strontium ruthenium iron oxide (SrRuFeO$_6$) [P312]; B3LYP; magnetization M: 0.7 μ_B/atom
NOClF$_4$ [I4cm], at p = 1 GPa; LDA; calculated band-gap energy: 1.6 eV
Ca$_2$CdAsBi [Cmc2$_1$]; r2SCAN; m$_h$* (harmonic average over directions): 0.147 mₑ
FrRbK2Cl4 [P2/m]; HSE06; average Fr-site bond length (6 nearest neighbors): 3.468 Å
Rb$_2$TeO$_2$F$_4$ [I4/m], uniaxial strain ε = -2.25% along [100]; PBEsol; reflectance (589 nm): 5.628 %; RI at 589 nm: 1.622; k (589 nm): 0.000; RI at 193 nm: 1.504
ordered Rb$_{0.8}$Na$_{0.2}$I [Immm]; PBEsol (remark: without LO-TO splitting); highest Γ-point phonon frequency: 121 cm⁻¹
AgCu intermetallic [P4/mmm], uniaxial strain ε = +2% along [100]; PBEsol (remark: doubtful); uniaxial tensile stress (negative in compression): 2.006 GPa
FeInO4 [I41md]; r2SCAN; magnetization M: 0.0 μ_B/atom
C$_8$H$_6$N$_2$S$_6$ [P2$_1$/c], at p = 2 GPa; rVV10 (remark: doubtful: the gap is so narrow that the bands may be inverted); m$_h$* (harmonic average over directions): 0.847 mₑ
strontium ruthenium oxide (SrRuO$_3$) [I4/mcm], at p = 3 GPa; BEEF-vdW; density of states within about 0.2 eV of the Fermi energy: 0.371 states/eV per atom; DOS spin polarization near E$_F$: -55.41 %; largest on-site spin moment: 1.393 Bohr magnetons; vs measured: SrRuO3 (Pnma) at ambient pressure: ordered moment = 1.4 μB (for Ru, neutron powder diffraction)
La3Pd4Cd4 [Immm]; r2SCAN; volume: 23 Å³/atom
Na2AlVO4 [P2/m]; r2SCAN (remark: not the ground state); D$_{calc}$: 3.945 g cm⁻³; mean nearest-neighbour (NN) spacing: 2.053 Å; length of lattice vector a: 5.146 Å; lattice constant b: 2.905 Å; unit cell dimension c: 5.553 Å; β angle of the conventional unit cell: 107.7 deg